First-principles data

Crystal; Symmetry; System; Functional; Remark; Result; experimental value
TiTaW2; P-3m1; neutral vacancy on the W sublattice (VW) (next to 4 Ta, 3 Ti and 1 W), 36-site supercell; hybrid DFT (HSE06); -; DOS within ~0.4 eV of E_F 0.837 states/eV per atom; -
GdScSi; I4/mmm; (100) surface, 4.2 Å thick film; DFT (r2SCAN); -; magnetic moment per atom 2.67 μB/atom; -
Sr2Mg5Si3; P4mm; neutral H interstitial, 30-atom cell; r²SCAN+D3(BJ)-ATM; -; DOS within ~0.4 eV of E_F 0.229 states/eV per atom; -
Nb3Se4; P63/m; Nb-site Pd (PdNb), substituted fraction x = 1/12; DFT (PBEsol); -; "lattice parameter a 10.02 angstrom; unit cell dimension c 3.452 angstrom; average distance from the impurity site to the 8 nearest atoms 2.740 angstrom; relative variation of the volume per atom 1.023 %"; -
WRh; P-1; -; DFT (r2SCAN); -; "lattice parameter a 2.744 angstrom; unit-cell edge length b 4.428 angstrom; unit cell dimension c 4.814 angstrom; theoretical density 16.29 g cm⁻³; average nearest-neighbour interatomic distance 2.704 angstrom; mean Rh–neighbor distance (12 nearest neighbors) 2.746 angstrom"; -
epsilon-InSe; P-6m2; Mo substituting for In (site 2 of 2), 1 in 16; DFT-LDA; doubtful: the moment doesn't fit the electron count, so bands are partly filled on this k-mesh; "cell spin magnetic moment 1.144 μB; maximum local spin moment 0.852 μB"; -
tetragonal CePdAl3; -; -; PET-OMat-S (machine-learned potential); -; volume 19.8 Å³ per atom; -
Cd3HgSe2Te2; Pm; Se-site Sb (SbSe) (next to 3 Cd and 1 Hg), substituted fraction x = 1/8; DFT (r2SCAN); doubtful; "cell spin magnetic moment 0.445 μB; maximum local spin moment 0.108 μB"; -
Mg3MoO6; R3; neutral Mg-on-Mo antisite (MgMo), 70-atom host supercell, chemical potentials taken from the elemental phases; DFT (r2SCAN); -; energy of formation 8.28 eV; -
Ca2Cr3O8; C2/m; -; DFT (PBEsol); -; minimum distance between any two atoms 1.846 angstrom; -
HfZrAg; P4/mmm; (110) surface, 6.8 Å thick film; hybrid DFT (HSE06); doubtful: it includes the strain energy of another functional's geometry; E_surf 2.00 J m-2; -
SrCaI4; P2/m; 2D slab, 1-layer-thick film; HISS+SOC; -; ionization potential (IP) 7.50 eV; -
Ca3MgLa2Pt4; C222; -; vdW-DF-C09; doubtful: it includes the strain energy of another functional's geometry; E_f -0.74 eV/atom; -
Cd3Hg2S3Se2; C2; (100) surface, 4.7 Å thick film; DFT (r2SCAN); -; electron affinity (EA) 3.75 eV; -
Mg3Pd2Ag3; P-62m; neutral Ag vacancy, 24-atom cell; DFT (PBEsol); -; DOS within ~0.4 eV of E_F 0.319 states/eV per atom; -
NaReF6; Fm-3m; W substituting for Re, 1 in 4; DFT (r2SCAN); doubtful: the run may have ended in a false, metastable or unconverged electronic or spin state; average distance from the impurity site to the 6 nearest atoms 1.858 angstrom; -
PdZn5; Cmmm; -; hybrid DFT (HSE06); doubtful: it includes the strain energy of another functional's geometry; E_f -0.28 eV/atom; -
Y2CrMnO6; P21/c; (010) surface, 5.6 Å thick film; PET-OMat-S (machine-learned potential); not the ground state; E_surf 1.18 J m-2; -
CoNi3; Imm2; (100) surface, 6.1 Å thick film; MEAM (force field); -; E_surf 1.99 J m-2; -
Cr4AuGaC2; P-6m2; (11-20) surface, 5.7 Å thick film; DFT (PBEsol); -; magnetic moment per atom 0.55 μB/atom; -
Ti2OF5; Imm2; -; HISS; doubtful: the cell's symmetry or starting geometry may have kept it from a lower structure; near-E_F spin polarization 100 %; -
Mo3Ni; Pm-3n; Mo-site Ta (TaMo), substituted fraction x = 1/24; PET-MAD-S 1.6 (machine-learned potential); -; ΔE_sub -0.33 eV; -
MgMn2Cl6; C2/m; neutral vacancy on the Mn sublattice (VMn), 36-atom host supercell, chemical potentials taken from the elemental phases; hybrid DFT (HSE06); "not the ground state; doubtful: it includes the strain energy of another functional's geometry"; energy of formation 5.47 eV; -
CaAl2O4; P21/m; Al-site Sn (SnAl) (site 1 of 2), substituted fraction x = 1/8; DFT (PBEsol); -; ΔE_sub 6.21 eV; -
Pd2AsTe; P21/c; Sn substituting for As, 1 in 8; SevenNet-l3i5 (machine-learned potential); doubtful: it relaxed to a cell whose proportions differ from the given one's by over 8%; ΔE_sub -0.40 eV; -
AuIn8; I4/mmm; (101) surface, 8.2 Å film; hybrid DFT (HSE06); doubtful; DOS within ~0.2 eV of E_F 0.297 states/eV per atom; -
Sc2PtPdGa4; Amm2; (010) surface, 10.6 Å thick film; DFT (r2SCAN); -; theoretical band gap 0.00 eV; -
Co4Ni; -; (110)-oriented slab, roughly 8 Å in thickness, a {210} face of the cubic parent, outermost cobalt substituted with ruthenium; DFT (PBEsol); -; "DOS within ~0.2 eV of E_F 1.373 states/eV per atom; near-E_F spin polarization -19.22 %; maximum local spin moment 1.711 μB"; -
Pd4Te; P-421c; (110) surface, 3.8 Å thick film; DFT (PBEsol); -; E_surf 1.44 J m-2; -
Cu2Sb-type MnAlGe; P4/nmm; -; AM05; -; "DOS within ~0.4 eV of E_F 0.615 states/eV per atom; near-E_F spin polarization -39.03 %; maximum local spin moment 1.792 μB"; ordered moment = 1.4 μB (powder, for Mn, neutron diffraction)
Ag2Cu; P4/mmm; neutral Ag-on-Cu antisite (AgCu), 24-atom host supercell, Ag-rich regime; optB88-vdW; doubtful: it includes the strain energy of another functional's geometry; energy of formation 0.33 eV; -
TiMo2Se6; P3m1; neutral Se vacancy (site 3 of 6), 36-atom cell; HISS; -; DOS within ~0.4 eV of E_F 0.105 states/eV per atom; -